Calculated properties

We ran r²SCAN on the He_i defect in rock-salt scandium bismuthide (remark: in a cell of 16 atoms) and found that its binding energy of one added He atom is -1.91 eV and its volume that one added He atom takes up is 10.8 Å³.
We ran HSEsol on Al32Sb16AsP15 (space group I-4, #82) and found that its calculated band gap with spin-orbit coupling is 1.60 eV, its density is 3.60 g/cm³ and its energy above competing phases is 34 meV/atom.
We ran r²SCAN on Mg5Zn6 (space group Cmmm) and found that its density is 4.45 g/cm³, its energy above competing phases is 39 meV/atom, its cohesive energy is 1.68 eV/atom and its states at Fermi level is 0.25 per eV per atom.
We ran r²SCAN on Ca2CuZn2P3 (space group P63/mmc, #194) and found that its density is 4.07 g/cm³, its energy above competing phases is -1 meV/atom and its cohesive energy is 3.55 eV/atom.
We ran the study of doping limits (r²SCAN, against HSE06's band edges) on LiNbO3-type zinc metastannate and found that its n-type doping limit below the conduction-band bottom is -0.87 eV and its p-type doping limit above the valence-band top is 1.81 eV.
We ran HSE06 (on a learned potential's structures, which DFT didn't relax again where its forces were small, with any size correction from that potential's own relaxations, and in HSE06's lattice) on YNbN2 (space group P63/mmc, #194) and found that its migration barrier for interstitial Cu along the easiest path, by HSE06 is 1.789 eV.
We ran G0W0@r²SCAN on Cs3(SH)S (space group P21/c, #14) (start: r²SCAN) and found that its least direct gap by G0W0 from r2SCAN is 3.66 eV and its excess of the least direct gap over the band gap by G0W0 from r2SCAN is 0.00 eV.
We ran r²SCAN+rVV10 on In31MoTe16S32 (space group Cm) and found that its formation energy is -0.59 eV per atom.
When Fe8Al3 (space group R-3m, #166) is calculated with r²SCAN, the density is 6.54 g/cm³, the energy above competing phases is 58 meV/atom, the cohesive energy is 4.51 eV/atom and the states at Fermi level is 1.06 per eV per atom.
We ran r²SCAN on the V_O[0] defect in Bi5TiNbWO15 (space group C2, #5) (under oxygen-rich conditions) and found that its formation energy is 3.82 eV.
When the (1-10) surface of BaSrLaBiO6 (space group P-1) is calculated with r²SCAN, the surface energy is 0.92 J/m².
We ran r²SCAN on BaGe7P10 (space group P1) and found that its formation energy is -0.19 eV per atom.
When BaSrZnP2 (space group Cmc21, #36) is calculated with HSE, the calculated least direct gap is 1.49 eV and the calculated band gap with spin-orbit coupling is 1.28 eV.
We ran r²SCAN+rVV10 on TiTeS (space group P3m1, #156) and found that its shear modulus is 22 GPa and its Young's modulus is 53 GPa.
When Hf3Te (space group I-4, #82) is calculated with r²SCAN+rVV10, the formation energy is -0.42 eV per atom.
When Mg2ScSbO6 (space group R3, #146) is calculated with r²SCAN+rVV10, the density is 4.74 g/cm³, the energy above competing phases is -4 meV/atom and the cohesive energy is 5.58 eV/atom.
We ran r²SCAN on Cu4Hg8AuGa3S16 (space group I-4, #82) and found that its shear modulus is 19 GPa and its Young's modulus is 52 GPa.
We ran r²SCAN on Zr2S3 (space group C2/m, #12) and found that its shear modulus is 50 GPa and its Young's modulus is 125 GPa.
When the (20-21) surface of Y3Mg (space group P63/mmc, #194) is calculated with r²SCAN, the surface energy is 0.96 J/m².
When the (001) surface of Mn5Fe5Si6 (space group Amm2, #38) is calculated with r²SCAN, the surface energy is 2.02 J/m².
We ran r²SCAN+rVV10 on WAl15Bi8As8 (space group C2) and found that its bulk modulus is 60 GPa.
When Hf3GaC (space group Cmcm, #63) is calculated with the RPA on formation and cohesion (on r²SCAN's orbitals), the formation energy by the RPA is -0.71 eV per atom and the cohesive energy by the RPA is 6.49 eV per atom.
When Y15TiGe16O56 (space group Cm) is calculated with r²SCAN, the formation energy is -2.82 eV per atom.
When CuHg2AlTe4 (space group Pmn21, #31) is calculated with r²SCAN, the shear modulus is 19 GPa and the Young's modulus is 49 GPa.
When 4H-silicon carbide (space group P63mc, #186) is calculated with r²SCAN+rVV10, the volume is 10.3 Å³ per atom. In experiments on SiC (24-layer polytype, R3m), the volume is 10.37 Å³/atom (diffraction).
We ran HSE on La2SnO (space group Cmcm, #63) and found that its calculated band gap is 0.00 eV.
When NdMnO4 (space group I41/amd, #141) is calculated with r²SCAN, the density is 5.11 g/cm³ and the energy above competing phases is -32 meV/atom.
When B2 TmIr is calculated with r²SCAN, the bulk modulus is 157 GPa.
We ran derived from HSE06, and from the study of doping limits (r²SCAN+rVV10, against HSE06's band edges) on Cu2MgIn2S5 (space group Cm, #8) and found that its span between the two doping limits is 0.76 eV.
We ran r²SCAN+rVV10 on K2PtAs2Se6 (space group P-3) and found that its formation energy is -0.62 eV per atom.
When Ba7MgW8O32 (space group P1, #1) is calculated with B3LYP (remark: without LO-TO splitting), the highest zone-center phonon is 952 cm⁻¹.
When behierite (tantalum borate) is calculated with r²SCAN, the depth of the self-trapped electron's level is 0.87 eV and the electron self-trapping energy is 0.31 eV.